First-principles data

ternary skutterudite Rh2Ge3S3
functional: HSE06
calculated band gap: 1.12 eV

Sc2AgAl8 in P4/mmm
functional: r2SCAN
real part of the dielectric constant at a wavelength of 633 nm: 9.7
imaginary relative permittivity (2nk) at 633 nm: 27

tetragonal BaPt2Cd4 in P42/mnm, #136
functional: r2SCAN
mean atomic volume: 22.7 A^3/atom
observed: volume = 22.34 Å³/atom (293 K, diffraction)

monoclinic Ca3Au4Zn7 in C2/m, #12
functional: r2SCAN
average Bader charge of Ca: 1.42 e
average Bader charge of Au: -1.20 e
average Bader charge of Zn: 0.08 e

triclinic Li2VWO6 in P1, #1
functional: r²SCAN+U
V–O nearest-neighbor distance: 1.69 Å
W–O nearest-neighbor distance: 1.78 Å
Li–O nearest-neighbor distance: 1.94 Å

monoclinic C14H10BrN3 in Cc, #9
functional: r²SCAN+rVV10
mean atomic volume: 10.7 A^3/atom

VCoP in Pnma
functional: r2SCAN
V 3d partial density of states at the Fermi level per eV per V atom: 0.12
Co 3d partial density of states at the Fermi level per eV per Co atom: 0.084
P 3p partial density of states at the Fermi level per eV per P atom: 0.016

Cu3Zn in Imm2
functional: r2SCAN
avg. Bader vol. (Cu): 12.0 Å³
avg. Bader vol. (Zn): 11.8 Å³